Simulation summary

r2SCAN+rVV10 gives rhombohedral Br<sub>2</sub>GeSc<sub>2</sub> in R-3m, rhombohedral a formation energy from the elements of -1.53 eV/atom.

r2SCAN gives rhombohedral Al<sub>4</sub>HLi<sub>4</sub>Si<sub>4</sub> in R3m, rhombohedral a formation energy from the elements of -0.11 eV/atom.

r2SCAN predicts that hexagonal Co<sub>2</sub>ILu<sub>2</sub> in P-6m2, hexagonal (remark: the magnetic order is undecided) has a largest site-resolved magnetic moment of 1.67 μB, a net magnetization of 0.30 T, a spin polarization ratio at the Fermi energy (absolute value) of 17 % and an energy of the lowest non-ferromagnetic order relative to the ferromagnetic state of 0.0 meV per magnetic atom.

r2SCAN predicts that hexagonal CoGeTi in P-62m, hexagonal has an atomic volume of 13.7 Å3/atom.

r2SCAN+rVV10 predicts that trigonal BiCdO<sub>6</sub>Sb in P312, trigonal has a net magnetic moment μ of 0.00 μB/atom.

r2SCAN+rVV10 predicts that BiScGeTe4 in Cm has an atomic volume of 32.1 Å3/atom.

HSE06 predicts that cubic Co<sub>4</sub>N<sub>12</sub>P<sub>6</sub>S in I-43m, cubic has a computed E<sub>g</sub> (direct) of 4.22 eV.

r2SCAN gives monoclinic Ge<sub>3</sub>O<sub>10</sub>Rh<sub>2</sub> in C2/m, monoclinic a computed bandgap energy of 0.14 eV.

r2SCAN+U+rVV10 gives tetragonal ClFeMoO<sub>4</sub> in P4/nmm, tetragonal a computed bandgap energy of 2.53 eV.

r2SCAN predicts that the (0001) rhombohedral Cu<sub>3</sub>Rh<sub>8</sub>Sn<sub>6</sub> surface in R-3, rhombohedral has a r2SCAN E<sub>ads</sub>(CH<sub>4</sub>, molecular) of -0.15 eV.

PBEsol gives Si with 1 As and 2 C added and 2 host atom(s) removed (configuration 826125) a total energy change from the initial state of -1.50 eV.

HSE with spin-orbit coupling, exact exchange interpolated by composition gives +0.5%-strained GaIn<sub>3</sub>As<sub>3</sub>P a valley offset ΔE from Γ to the lower of X and L of 0.547 eV.

PBE predicts that cubic CaLi in Pm-3m, cubic has an atomic volume of 31.4 Å3/atom.

vdW-DF-cx predicts that monoclinic BrCY in C2/m, monoclinic has a density of 4.73 g/cm³ and a DOS at E<sub>F</sub> of 0.27 per eV per atom.

r2SCAN+rVV10 predicts that BeTiN2 in P-3m1 has a formation energy from the elements of -1.38 eV/atom.

r2SCAN predicts that monoclinic Al<sub>10</sub>C<sub>10</sub>Ho<sub>3</sub>Rb in P2<sub>1</sub>/m, monoclinic (remark: 4f levels left out) has a computed E<sub>g</sub> (direct) of 0.56 eV.

r2SCAN+rVV10 gives CdI2-type HfTe<sub>2</sub> a monolayer ionization potential of 4.82 eV, a vacuum potential step across an isolated monolayer of 0.00 eV, a computed band gap increase from bulk to freestanding monolayer of 0.00 eV, a net sheet magnetisation of a free-standing layer of 0 μB per nm² and an energy cost of exfoliation per unit area (ΔE<sub>exf</sub>) of 19.9 meV/Å^2.

r2SCAN predicts that tetragonal Au<sub>2</sub>Mg<sub>10</sub>Pd<sub>9</sub> in I4mm, tetragonal has an atomic volume of 16.0 Å3/atom.

r2SCAN+rVV10 gives monoclinic OPb<sub>2</sub>S in C2/m, monoclinic an atomic volume of 24.0 Å3/atom.

r2SCAN predicts that tetragonal MgNb<sub>4</sub>SiSn<sub>2</sub> in I4/mcm, tetragonal has an atomic volume of 18.2 Å3/atom.

r2SCAN+rVV10 gives monoclinic O<sub>6</sub>P<sub>2</sub>Sn in C2, monoclinic an average surface energy γ<sub>avg</sub> of the Wulff particle of 0.52 J/m2, a dominant facet family's share of the equilibrium crystal shape (ECS) area of 31 %, an equilibrium crystal shape (ECS) flatness of 1.66, a particle elongation (Gibbs–Wulff construction) of 1.23, a sphericity (Wulff construction) of 0.84 and a 5 nm particle formation energy of -2.090 eV/atom.

r2SCAN+rVV10 gives monoclinic H<sub>2</sub>P<sub>2</sub>Pd in P2<sub>1</sub>/c, monoclinic a formation energy from the elements of -0.27 eV/atom.

DD-r2SCANH with spin-orbit coupling gives Cd2Br3 in P-3m1 a bandgap difference (lowest direct − fundamental, DD-r2SCANH) of 0.80 eV.

HSE06 gives tetragonal BrCPa in P4/nmm, tetragonal a computed bandgap energy of 1.62 eV.

PBEsol gives Cu: the Cu(111) surface with 2 C and 2 O added, and 1 Cu removed, structure 05a238 a total energy change from the initial state of -0.39 eV.

r2SCAN+rVV10 gives NaAg2TaTe4 in I-42m a net magnetic moment μ of 0.00 μB/atom.

r2SCAN gives the (102) tetragonal CuNdOSe surface in P4/nmm, tetragonal (remark: 4f levels left out) an ionisation energy of 3.83 eV.

r2SCAN predicts that cubic Laves phase GdIr<sub>2</sub> has a formation energy from the elements of -0.83 eV/atom. Measurements on GdIr2 (Fd-3m) find a formation enthalpy of -210 kJ/mol (powder, direct synthesis calorimetry).

band alignment in G0W0 (on r2SCAN's bands) gives the (0001) rhombohedral CsO<sub>3</sub>Sb surface in R-3, rhombohedral a G₀W₀ ionisation potential (IP) of 5.27 eV and a depth of the G0W0 conduction band minimum below the vacuum level at the most stable surface of 0.38 eV.

BEEF-vdW predicts that NiBe4Al in F-43m has a density of 3.67 g/cm³ and a DOS at E<sub>F</sub> of 0.22 per eV per atom.

HSE06 gives UMoO6 in P-1 a computed bandgap energy of 2.95 eV.

r2SCAN gives AlWN3 in Cc a net magnetic moment μ of 0.00 μB/atom.